Calculated properties

At the r²SCAN level, indium on the silicon site (site 2 of 2) in 4H-SiC (1 in 16) shows a theoretical widest band gap in the vicinity of the Fermi level of 1.991 eV and a theoretical ε(lowest unoccupied) − ε(highest occupied) of 0.000 eV. In experiments on undoped SiC (4H, P63mc), the band gap is 3.27 eV (298 K).
According to BLYP, strontium on the sodium site (13-fold site) in Na2BaSi4 in Ima2, No. 46 (1 in 8) has a theoretical widest band gap in the vicinity of the Fermi level of 0.805 eV and a theoretical ε(lowest unoccupied) − ε(highest occupied) of 0.000 eV.
According to mBJ, phosphorus on the oxygen site (site 1 of 3) in GeSi3O8 in Cmmm, No. 65 (1 in 16) has a theoretical widest band gap in the vicinity of the Fermi level of 3.286 eV and a theoretical ε(lowest unoccupied) − ε(highest occupied) of 3.286 eV.
At the GGA-PBEsol level, manganese on the zinc site (site 1 of 4) in MgZn2O3 in P3m1, No. 156 (1 in 12) shows a theoretical widest band gap in the vicinity of the Fermi level of 0.564 eV and a theoretical ε(lowest unoccupied) − ε(highest occupied) of 0.000 eV. As measured, MgZn2O3 (alloy, P63mc) has a band gap of 3.99 eV (film, optical transmission).
At the GGA-PBEsol level, As substituting for Se in Mg2Zn2S3Se in P3m1 (1 in 4) (remark: doubtful: the moment doesn't fit the electron count, so bands are partly filled on this k-mesh) shows a theoretical widest band gap in the vicinity of the Fermi level of 1.275 eV and a theoretical ε(lowest unoccupied) − ε(highest occupied) of 0.000 eV.
At the HSE level, KFeCl4 in P21/c, No. 14 shows a theoretical widest band gap in the vicinity of the Fermi level of 3.530 eV, a theoretical ε(lowest unoccupied) − ε(highest occupied) of 3.530 eV and a largest local spin magnetic moment μ_spin of 3.906 Bohr magnetons.
According to GGA-PBE, a neutral hydrogen interstitial in Cs3SbAsI9 in P3m1, No. 156 (28-atom cell) has a theoretical widest band gap in the vicinity of the Fermi level of 0.792 eV and a theoretical ε(lowest unoccupied) − ε(highest occupied) of 0.000 eV.
According to B3LYP, gallium on the aluminum site in chalcopyrite CuAlS2 (1 in 8) has a theoretical widest band gap in the vicinity of the Fermi level of 3.113 eV and a theoretical ε(lowest unoccupied) − ε(highest occupied) of 3.113 eV. Measurements on undoped CuAlS2 (I-42d) find a band gap of 3.5 eV (optical absorption and thermoreflectance).
According to HSE06@PBE, SnGeSi4 in P21, No. 4 has a theoretical widest band gap in the vicinity of the Fermi level of 1.005 eV and a theoretical ε(lowest unoccupied) − ε(highest occupied) of 1.005 eV.
According to GGA-PBE, Rb2TeSe4 in C2/m, No. 12 has a theoretical widest band gap in the vicinity of the Fermi level of 0.955 eV and a theoretical ε(lowest unoccupied) − ε(highest occupied) of 0.955 eV.
According to HSE06@PBE, WMoTe4 in P-6m2, No. 187 has a theoretical widest band gap in the vicinity of the Fermi level of 1.145 eV and a theoretical ε(lowest unoccupied) − ε(highest occupied) of 1.145 eV.
At the GGA-PBEsol level, the neutral lithium self-interstitial in LiZnPS4 in I-4, No. 82 (35-atom cell) shows a theoretical widest band gap in the vicinity of the Fermi level of 2.397 eV and a theoretical ε(lowest unoccupied) − ε(highest occupied) of 0.000 eV. Measurements on undoped LiZnPS4 (I-4) find a band gap of 3.38 eV (powder, optical gap).